First-principles data

HSE06 gives Mg2HfO4 in Fd-3m, cubic (at 12 GPa) a calculated smallest direct gap of 6.712 eV.
Experiment gives unstrained ZnS (2H, P63mc) a band gap of 3.91 eV (2 K, gap at Gamma). HSE06 gives wurtzite zinc sulfide in P63mc, hexagonal (-1.2% uniaxial strain along [11-20]) a calculated smallest direct gap of 3.272 eV.
evGW@r2SCAN gives CaPtO3 in Cmcm, orthorhombic a calculated smallest direct gap of 3.780 eV.
HSE06 predicts that Ag2HgSiSe3Te in Cm (+1.5% biaxial strain in the (001) plane) has a calculated smallest direct gap of 0.799 eV, an energy relative to the unstrained cell of 1.787 meV/atom and a mean in-plane stress, positive in tension of 0.699 GPa.
PBEsol gives Cs2PbBr4 in C2/m (+2% biaxial strain in the (010) plane, other dimensions held) a calculated smallest direct gap of 2.934 eV.
In the lab, unstrained BiNbO4 (P-1) shows a band gap of 3.36 eV (powder, diffuse reflectance). LC-ωPBE predicts that BiNbO4 in C2/c (+1% biaxial strain in the (001) plane) has a calculated smallest direct gap of 9.016 eV, an energy relative to the unstrained cell of 1.510 meV/atom and a mean in-plane stress, positive in tension of 1.678 GPa.
HSE06 gives Li2SiTe3 in Cc, monoclinic a calculated smallest direct gap of 2.476 eV.
mTASK predicts that ordered Sn0.5Si2.5N4 in Pm, monoclinic has a calculated smallest direct gap of 4.685 eV.
HSE06 gives Ga3PAsSb in Cm, monoclinic a calculated smallest direct gap of 1.190 eV.
Measurements on Al0.5In0.5N (alloy, wurtzite, P63mc) find an optical gap of 2.56 eV (film, sputtered on sapphire, degenerate n-type 10^20-10^21 cm-3, Burstein-Moss shifted). vdW-DF-cx predicts that InAlN2 in R-3m (+1.2% biaxial strain in the (0001) plane) has a calculated smallest direct gap of 2.082 eV.
GW (G0W0 from HSE06) gives AlSiTe3 in C2/m a calculated smallest direct gap of 2.045 eV.
vdW-DF-cx gives Sr2BiSbO6 in R-3, rhombohedral (at 2 GPa) a calculated smallest direct gap of 2.856 eV.
sX-LDA predicts that Be2ZnCdTe4 in Pm, monoclinic has a calculated smallest direct gap of 2.198 eV.
PBEsol gives Y3O4I in P4/mmm, tetragonal a calculated smallest direct gap of 1.667 eV.
PBE0-1/3 predicts that Ca2SeH2 in P-3m1, trigonal has a calculated smallest direct gap of 4.913 eV.
GW (G0W0 from r2SCAN) gives ZrS2 (zirconium disulfide) in R-3m, rhombohedral (-3% biaxial strain in the (0001) plane) a calculated smallest direct gap of 2.648 eV.
r2SCANh gives RbSbTe2 in R-3m, rhombohedral a calculated smallest direct gap of 1.779 eV.
When BN (hexagonal (h-BN), P63/mmc) is measured, the smallest direct gap is 6.45 eV (film, doped, 300 K, photocurrent excitation spectroscopy). HSE06 predicts that BN (boron nitride) in P-6m2, hexagonal (+1% uniaxial strain along [0001]) has a calculated smallest direct gap of 5.848 eV.
MGGAC gives Al4NP2As in P-4m2, tetragonal a calculated smallest direct gap of 1.824 eV.
HSE06 gives Ba4RhAsBrCl in P2/m, monoclinic (+2% uniaxial strain along [010], other dimensions held) a calculated smallest direct gap of 1.489 eV.
HSE06+D3(BJ) predicts that Ga5Al3TeSe7 in P3m1, trigonal (-2.25% biaxial strain in the (0001) plane, other dimensions held) has a calculated smallest direct gap of 1.567 eV, an energy relative to the unstrained cell of 10.53 meV/atom and a mean in-plane stress, positive in tension of -3.236 GPa.
When unstrained TeO2 (alpha-TeO2 (paratellurite), P41212) is measured, the smallest direct gap is 3.79 eV (powder, diffuse reflectance spectroscopy). revPBE0 gives γ-tellurium dioxide (-3.6% uniaxial strain along [100]) a calculated smallest direct gap of 5.232 eV.
HSE06+D3(BJ) predicts that AlTe in R3m has a calculated smallest direct gap of 2.439 eV.
When unstrained La3TaO7 (orthorhombic weberite, Cmcm) is measured, the band gap is 4.6 eV. RS-DDH gives weberite-type La3TaO7 (+1% uniaxial strain along [100], other dimensions held) a calculated smallest direct gap of 5.703 eV.